{"compound": "Au3AsSe4", "space_group": "P-43m", "method": "r²SCAN", "cell volume per atom [Å3/atom]": 25.7}
{"compound": "La4MoSbSe2", "space_group": "P2/m", "method": "GGA-PBEsol", "remark": "without LO-TO splitting", "top zone-centre optical mode [cm^-1]": 161}
{"compound": "Sc4WMn5", "space_group": "P4/mmm", "method": "GGA-PBEsol", "calculated density [g/cm³]": 7.072, "average nearest-neighbor distance [Å]": 2.672, "cell length a [Å]": 3.049, "c [Å]": 16.13, "average distance from the Sc site to its 8 nearest neighbors [Å]": 2.728}
{"compound": "WAlO4", "space_group": "C2/m", "method": "HSE", "theoretical lowest direct bandgap [eV]": 2.401, "optical transition energy (median) [eV]": 7.563}
{"compound": "LuHgSn2", "space_group": "P4/nmm", "method": "PET-OMAD-S (machine-learned potential)", "formation enthalpy [eV/atom]": -0.45}
{"compound": "Pb4Nb2O9", "space_group": "P63/m", "system": "on the lattice of Ba4Nb2O9", "method": "HSE", "theoretical lowest direct bandgap [eV]": 3.638}
{"compound": "Pb2RuTaO6", "space_group": "P4/mmm", "method": "WC", "formation enthalpy [eV/atom]": -1.66}
{"compound": "Y4OTe5", "space_group": "C2/m", "method": "r²SCAN", "remark": "doubtful: it relaxed to a cell whose proportions differ from the given one's by over 8%", "frequency of the lowest Γ-point optical mode (negative values denote imaginary frequencies) [cm^-1]": -51.81}
{"compound": "AuCu2Al", "space_group": "P4/mmm", "method": "r²SCAN", "formation enthalpy [eV/atom]": -0.23}
{"compound": "MnFe3PtNi3", "space_group": "Imm2", "method": "GGA-PBEsol", "electronic DOS in a window of about ±0.2 eV centered on the Fermi energy [states/eV per atom]": 1.002, "spin polarisation of the electronic states near the Fermi level [%]": 6.90, "largest local magnetic moment (spin contribution) [μ_B]": 2.636}
{"compound": "Ru4PtCu3Al8", "space_group": "Amm2", "method": "r²SCAN", "calculated density [g/cm³]": 7.873, "average nearest-neighbor distance [Å]": 2.544, "cell length a [Å]": 3.038, "b [Å]": 5.918, "c [Å]": 23.60, "average distance from the Pt site to its 8 nearest neighbors [Å]": 2.631}
{"compound": "copper indium telluride", "space_group": "I-42d", "system": "-2% biaxial strain in the (001) plane", "method": "HSE", "theoretical lowest direct bandgap [eV]": 1.007, "lab value": "unstrained CuInTe2 (I-42d): band gap 1.06 eV"}